| crystal | symmetry | case | theory | remark | result | measured |
|---|---|---|---|---|---|---|
| MnCr3Ta2 | Cmmm | - | DFT-r2SCAN | - | D(E) averaged from about 0.4 eV below to about 0.4 eV above EF 0.739 states/eV per atom | - |
| AgPdPt2Mg4 | R-3m | neutral v(Pd) center, 32-atom cell, chemical potentials of the pure elements | MACE-MPA-0 (machine-learned potential) | - | energy of formation 1.22 eV | - |
| 1T-Ta2CS2 | - | - | DFT (LDA) | doubtful: it includes the strain energy of another functional's geometry | formation energy per atom -1.08 eV atom⁻¹ | - |
| SnCoMg2 | P63/mmc | - | DFT-PBEsol | - | lowest Γ-point phonon frequency excluding acoustic modes (imaginary reported as negative) 82.37 cm⁻¹ | - |
| Bi5Sb7 | Cm | neutral Sb vacancy (site 1 of 5), 36-atom cell | DFT-PBEsol | - | average outward displacement of the defect's nearest neighbors -0.259 Å; largest host-atom relaxation distance 1.405 Å | - |
| Ti2RhC | R-3m | S substituting for C, 1 in 7 | DFT-PBEsol | - | substitutional energy -0.22 eV | - |
| WV2 | P-3m1 | (10-10)-oriented surface, 3.7 Å thick film | DFT-r2SCAN | - | γ_surf 2.98 J/m^2 | - |
| NpNa5O6 | C2/m | neutral v(Na) center (site 2 of 3), 36-atom supercell | DFT-HSE06 | doubtful: the k-mesh, or the interpolation on it, may be too coarse | theoretical largest energy gap near the Fermi level 2.558 eV; theoretical E_LUMO − E_HOMO 0.000 eV | - |
| Al4Ni2PtRu | P4mm | neutral v(Pt) center, 32-atom supercell | MS0 | - | D(E) averaged from about 0.4 eV below to about 0.4 eV above EF 0.375 states/eV per atom | - |
| ZnTe | P42/mnm | (100)-oriented surface, 14.8 Å thick film | DFT-r2SCAN | - | electron affinity 3.44 eV | ZnTe (F-43m): electron affinity = 3.53 eV |
| Sr2CuO3 | Immm | Sb substituting for Cu, 1 in 5 | PET-OMAD-S (machine-learned potential) | - | substitutional energy -0.01 eV | - |
| PbSbO2I | Cmcm | - | DFT-PBEsol | doubtful: two programs disagree under PBEsol | effective mass of electrons 0.41 m₀ | - |
| Al2NbHf3 | P-3m1 | (10-10)-oriented surface, 8.3 Å thick film | r²SCAN+D3(BJ) | - | theoretical Eg 0.00 eV | - |
| Ta3NbC2N2 | P-6m2 | neutral C vacancy, 32-atom cell, from the pure elements | DFT-r2SCAN | - | energy of formation 1.49 eV | - |
| Rb2SrSn2Se4 | C2/m | (010) surface, 4.2 Å film | DFT-r2SCAN | - | γ_surf 0.27 J/m^2 | - |
| ordered WGe0.5Si1.5 | Immm | (010)-oriented surface, 11.9 Å thick film | DFT-PBEsol | - | γ_surf 2.46 J/m^2 | - |
| Y2Ge | P31m | Pb(Ge) center (site 2 of 2), 1 of 9 replaced | DFT-PBEsol | - | substitutional energy 0.66 eV | - |
| CoBa2B2O6 | C2/m | (100)-oriented surface, 8.3 Å thick film | DFT-r2SCAN | not the ground state | largest atomic spin magnetic moment 2.620 μ_B | - |
| face-centered cubic Ru | - | (110)-oriented surface, 12.0 Å thick film | EAM (force field) | - | γ_surf 2.90 J/m^2 | - |
| NiCo3 | Pmmn | (100)-oriented surface, 6.0 Å thick film | HSE12s | doubtful: it includes the strain energy of another functional's geometry | γ_surf 1.00 J/m^2 | - |
| GaIrO4 | I41md | - | DFT-r2SCAN | - | theoretical Eg 0.00 eV | - |
| CsC2O2 | C2/m | N(C) center, 1 of 16 replaced | MACE-MPA-0 (machine-learned potential) | - | substitutional energy 1.27 eV | - |
| Ca3MnGa3Ge2 | P-62m | (10-10) surface, 18.1 Å film | DFT-PBEsol | - | γ_surf 1.05 J/m^2 | - |
| CdPb4Te5 | C2/m | - | r²SCAN+SOC | doubtful: the gap is so narrow that the bands may be inverted | directionally averaged hole effective mass (harmonic mean) 0.076 m₀ | - |